## wurtzite-derived beryllium silicon nitride
DD-PBE0 results
theoretical smallest direct gap: 7.307 eV

## 1T-hafnium(IV) sulfide
evGW0@PBEsol results
theoretical smallest direct gap: 3.140 eV

## SrZn2F6 in P-31m, under uniaxial strain of -2% in the [1-100] direction
r2SCAN+D3(BJ)-ATM results
theoretical smallest direct gap: 5.580 eV

## zirconium(IV) molybdate (ZrMo2O8) in C2/m
HSE06+D3(BJ) results
theoretical smallest direct gap: 4.750 eV

## α-molybdenum(IV) telluride, -1% biaxial strain parallel to (0001)
r2SCAN+rVV10 results
theoretical smallest direct gap: 1.166 eV
lab value: unstrained MoTe2 (P63/mmc): smallest direct gap = 1.03 eV (room-temperature photoluminescence)

## Sr4ZnCdBi4 in Cm, +3.6% (001) biaxial strain, out-of-plane dimension fixed
DFT-HSE06 results
theoretical smallest direct gap: 0.302 eV

## strontium monoaluminate (SrAl2O4) in Ama2
MS1 results
theoretical smallest direct gap: 4.461 eV
lab value: SrAl2O4 (P21): optical gap = 6.5 eV (onset of fundamental absorption in VUV spectra)

## AlInWO6 in P312, +2% (10-10) biaxial strain, out-of-plane dimension fixed
PBE0 results
theoretical smallest direct gap: 4.500 eV

## KInS2 in R-3m
DFT (LDA) results
theoretical smallest direct gap: 2.191 eV

## dicalcium stannate (Ca2SnO4) in Pbam
AM05 results
theoretical smallest direct gap: 2.933 eV
lab value: band gap = 5.05 eV

## sinoite (disilicon dinitride oxide), +0.8% biaxial strain parallel to (100)
evGW0@PBEsol results
theoretical smallest direct gap: 7.157 eV

## cubic K2LiAlH6, +1.6% biaxial strain parallel to (001)
DFT-HSE06 results
theoretical smallest direct gap: 3.894 eV

## CsMg4P2As in P4/mmm
LAK results
theoretical smallest direct gap: 2.166 eV

## chalcopyrite CGSe
TM results
theoretical smallest direct gap: 0.403 eV
lab value: band gap = 1.7 eV (experimental value quoted from Samanta)

## FrK3Br4 in Cmmm
DFT-HSE06 results
theoretical smallest direct gap: 5.180 eV

## Mg5S4Te in R3m
DFT-PBEsol results
theoretical smallest direct gap: 1.168 eV

## SrCaS2O8 in R-3
RS-DDH results
theoretical smallest direct gap: 10.08 eV

## Cu2B2Te3S in C2
DFT-HSE06 results
theoretical smallest direct gap: 1.627 eV
hole mass (harmonic mean over directions): 0.236 m_e

## AcCuOTe in P4/nmm, +2% (001) biaxial strain, out-of-plane dimension fixed
DFT-HSE06 results
theoretical smallest direct gap: 2.222 eV

## Ba3Hf2O7 in I4/mmm, -0.75% biaxial strain in the (100) plane
evGW0@r2SCAN results
theoretical smallest direct gap: 5.205 eV

## c-boron monophosphide, -3% (110) biaxial strain, out-of-plane dimension fixed
Hartree-Fock results
theoretical smallest direct gap: 10.54 eV
lab value: BP (F-43m): smallest direct gap = 4.25 eV (film, photo- and electroreflectance)

## Li4CuNBrCl in Imm2
GW (G0W0 from r2SCAN) results
theoretical smallest direct gap: 2.221 eV

## KIrS2 in R3m, under uniaxial strain of +3% in the [0001] direction
PBEsol+SOC results
theoretical smallest direct gap: 1.203 eV

## Pb4SnSSe4 in R3m
revPBE0 results
theoretical smallest direct gap: 1.231 eV

## SrCd2F6 in P-31m
vdW-DF-cx results
theoretical smallest direct gap: 4.448 eV

## Al2O3 in R3m, +1.2% biaxial strain in the (10-10) plane
M06-SX results
theoretical smallest direct gap: 6.531 eV
lab value: unstrained Al2O3 (corundum (alpha), R-3c): optical gap = 8.8 eV (300 K, optical spectroscopy)

## BaSrWMoO8 in I-4
DD-RSH-CAM+SOC results
theoretical smallest direct gap: 7.711 eV

## Ag3VS2Se2 in Cmm2
RS-DDH results
theoretical smallest direct gap: 2.114 eV

## lanthanum orthoantimonate (LaSbO4) in Cmmm
DFT-r2SCAN results
theoretical smallest direct gap: 1.856 eV

## In2GaAlS4 in I-4
evGW0@r2SCAN results
theoretical smallest direct gap: 2.891 eV

## ScIn3Ga2N6 in P3m1
BLYP results
theoretical smallest direct gap: 0.833 eV

## zinc-blende ZnSe in F-43m, +1.12% shear strain between [110] and [001]
GLLB-SC results
theoretical smallest direct gap: 2.241 eV
lab value: unstrained ZnSe (F-43m): band gap = 2.7 eV (bulk)